First-principles data

[DFT-PBE] CaF2 in Fm-3m: density = 3.103 g/cm3, average nearest-neighbor distance = 2.385 Å, a-axis lattice constant = 5.508 Å, ⟨d⟩ from the Ca site to its 8 NNs = 2.385 Å; vs expt.: density = 3.18 g/cm³ (natural), a = 5.462 Å (diffraction)
[DFT-PBEsol] HgPbSTe in R3m: density = 7.011 g/cm3, average nearest-neighbor distance = 2.762 Å, a-axis lattice constant = 4.263 Å, unit-cell edge length c = 25.61 Å, ⟨d⟩ from the Pb site to its 4 NNs = 3.061 Å